Simulation summary

Task: estimate the DFT (PBEsol) result for cubic lanthanum aluminate.
Answer: volume 10.8 Å³/atom
In the lab, it shows a volume of 11.11 Å³/atom (diffraction).

Q: What does rSCAN give for TlAlBi2 (space group P4/mmm) (remark: doubtful: the k-mesh, or the interpolation on it, may be too coarse)?
A: The density of states within about 0.2 eV of the Fermi level is 0.417 states/eV per atom and the mean Fermi velocity is 6.824 10⁵ m/s.

Task: estimate the r2SCAN meta-GGA result for CoNi<sub>2</sub>Cu<sub>2</sub> (space group R3m, No. 160) (remark: doubtful: it includes the strain energy of another functional's geometry).
Answer: formation energy 0.05 eV/atom

Q: What does PBEsol+SOC give for hexagonal close-packed yttrium?
A: The density of states within about 0.2 eV of the Fermi level is 1.942 states/eV per atom and the mean Fermi velocity is 2.635 10⁵ m/s.

Task: estimate the vdW-DF-cx result for ordered MgS<sub>0.25</sub>Se<sub>0.75</sub> (space group Pm, No. 6).
Answer: volume 26.0 Å³/atom

Task: estimate the rVV10 result for TiMoTe<sub>4</sub> (space group P-6m2, No. 187) (+2.4% equibiaxial strain in (0001)).
Answer: density of states within about 0.2 eV of the Fermi level 0.332 states/eV per atom, energy relative to the unstrained cell 10.61 meV/atom and mean in-plane stress, positive in tension 2.569 GPa

Q: What does PBE+U give for Ni<sub>2</sub>VTeO<sub>6</sub> (space group R3, No. 146)?
A: The lattice constant a is 5.235 Å and the lattice constant c is 14.08 Å.

Task: estimate the DFT (PBEsol) result for Cu<sub>2</sub>CdTiS<sub>4</sub> (space group I-42m, No. 121) (-2.25% equibiaxial strain in (110)).
Answer: strain normal to the (110) plane 2.559 %